DFT results

## orthorhombic CuGeO3 (space group Pmma), -1% uniaxial strain along [010]
r²SCAN+D3(BJ) results
remark: not the ground state; without LO-TO splitting
ω_max(Γ): 868 cm^-1
experimental value: unstrained CuGeO3 (Pmma): highest zone-centre phonon 879 cm⁻¹ (Raman scattering)

## Ba3CuN2O (space group P4/mmm)
SevenNet-0 (machine-learned potential) results
remark: without LO-TO splitting
ω_max(Γ): 668 cm^-1

## K2CuCl (space group Cmcm)
PET-MAD-S 1.6 (machine-learned potential) results
remark: without LO-TO splitting
ω_max(Γ): 223 cm^-1

## MgPb2SnSe4 (space group C2/m)
r²SCAN results
remark: without LO-TO splitting
ω_max(Γ): 192 cm^-1

## YScSb2 (space group R-3m)
PET-OMAD-S (machine-learned potential) results
remark: without LO-TO splitting
ω_max(Γ): 222 cm^-1

## VPd2Au (space group P4/mmm), +0.75% uniaxial strain along [100]
SevenNet-0 (machine-learned potential) results
remark: without LO-TO splitting
ω_max(Γ): 229 cm^-1

## ilmenite-type ZnGeO3 (space group R-3), +1.2% biaxial strain in the (0001) plane
GGA-PBEsol results
remark: without LO-TO splitting
ω_max(Γ): 663 cm^-1

## AuZnIn (space group F-43m)
HSE results
remark: without LO-TO splitting
ω_max(Γ): 138 cm^-1

## HfMoC (space group Fmmm)
GGA-PBEsol results
remark: without LO-TO splitting
ω_max(Γ): 544 cm^-1

## YHBr2 (space group P63/mmc), -2.4% biaxial strain in the (0001) plane
rVV10 results
remark: without LO-TO splitting
ω_max(Γ): 1200 cm^-1

## Y2SiSe (space group I41/amd)
MACE-MPA-0 (machine-learned potential) results
remark: without LO-TO splitting
ω_max(Γ): 291 cm^-1

## In3P2N (space group P3m1)
r²SCAN results
remark: without LO-TO splitting
ω_max(Γ): 504 cm^-1

## BiGaSO6 (space group P312)
GGA-PBEsol results
remark: without LO-TO splitting
ω_max(Γ): 731 cm^-1

## BeSn2ZnTe4 (space group C2/m)
PET-MAD-S 1.6 (machine-learned potential) results
remark: without LO-TO splitting
ω_max(Γ): 224 cm^-1

## Ca2Cu2Ge2C (space group C2/m)
PET-OMat-S (machine-learned potential) results
remark: without LO-TO splitting
ω_max(Γ): 750 cm^-1

## Ta6C5 (space group C2/m), -2% biaxial strain in the (001) plane
r²SCAN results
remark: without LO-TO splitting
ω_max(Γ): 725 cm^-1

## Nb2N (space group R-3m)
HSE results
remark: without LO-TO splitting
ω_max(Γ): 546 cm^-1

## Mo3S3Se2Te (space group P3m1)
rVV10 results
remark: without LO-TO splitting
ω_max(Γ): 363 cm^-1

## DyCoSi (space group P4/nmm)
PET-OMat-S (machine-learned potential) results
remark: without LO-TO splitting
ω_max(Γ): 360 cm^-1

## AuZn2AlTe4 (space group I-42m)
r²SCAN results
remark: without LO-TO splitting
ω_max(Γ): 312 cm^-1

## Bi2OS2 (space group P4/nmm), -1.5% biaxial strain in the (110) plane
r²SCAN+D3(BJ) results
remark: without LO-TO splitting
ω_max(Γ): 492 cm^-1

## AgTaW2Mo4 (space group P4/mmm)
GGA-PBEsol results
remark: without LO-TO splitting
ω_max(Γ): 241 cm^-1

## ScGe2TaO6 (space group Amm2)
r²SCAN results
remark: without LO-TO splitting
ω_max(Γ): 759 cm^-1

## LaIr2SiAs (space group I4mm)
PET-OMAD-S (machine-learned potential) results
remark: without LO-TO splitting
ω_max(Γ): 381 cm^-1

## CsAuF6 (space group R-3)
r²SCAN+D3(BJ)-ATM results
remark: without LO-TO splitting
ω_max(Γ): 624 cm^-1
experimental value: highest zone-centre phonon 640 cm⁻¹ (powder, infrared absorption)

## Ti2Ag (space group I4/mmm), +2% uniaxial strain along [100]
GAM results
remark: without LO-TO splitting
ω_max(Γ): 305 cm^-1

## Sc2TiZn6 (space group P6/mmm)
MACE-MPA-0 (machine-learned potential) results
remark: without LO-TO splitting
ω_max(Γ): 227 cm^-1

## CsZnTlF4 (space group I4mm)
GGA-PBEsol results
remark: without LO-TO splitting
ω_max(Γ): 391 cm^-1

## Ti2CuSn (space group P4/mmm)
GGA-PBEsol results
remark: without LO-TO splitting
ω_max(Γ): 305 cm^-1

## PbSi6C7 (space group I-4m2)
r²SCAN results
remark: without LO-TO splitting
ω_max(Γ): 912 cm^-1

## MgAg2SnSe4 (space group I-42m), +1% biaxial strain in the (100) plane
SevenNet-l3i5+D3(BJ) (machine-learned potential) results
remark: without LO-TO splitting
ω_max(Γ): 279 cm^-1

## FeGe2 (space group I4/mcm)
r²SCAN results
remark: without LO-TO splitting
ω_max(Γ): 308 cm^-1